{"compound": "RbPuO4", "space_group": "P21/c", "method": "r2SCAN", "volume [Å³/atom]": 17.0}
{"compound": "monoclinic V2MnO6", "method": "r2SCAN+U", "volume [Å³/atom]": 11.3, "experiment": "volume 11.39 Å³/atom (diffraction)"}
{"compound": "tetragonal InNb2Hf2", "space_group": "#139", "method": "r2SCAN", "volume [Å³/atom]": 20.3}
{"compound": "Zr3Bi", "space_group": "P4/mmm", "method": "r2SCAN", "volume [Å³/atom]": 23.0}
{"compound": "cubic InPdLi2", "space_group": "#216", "method": "r2SCAN", "volume [Å³/atom]": 16.1}
{"compound": "hexagonal Ni3Mg2O8", "space_group": "#186", "method": "r2SCAN+U", "volume [Å³/atom]": 9.7}
{"compound": "trigonal Y3PTe2", "space_group": "#164", "method": "r2SCAN+rVV10", "volume [Å³/atom]": 26.8}
{"compound": "Mn2TaSi", "space_group": "Fm-3m", "method": "r2SCAN", "volume [Å³/atom]": 12.4}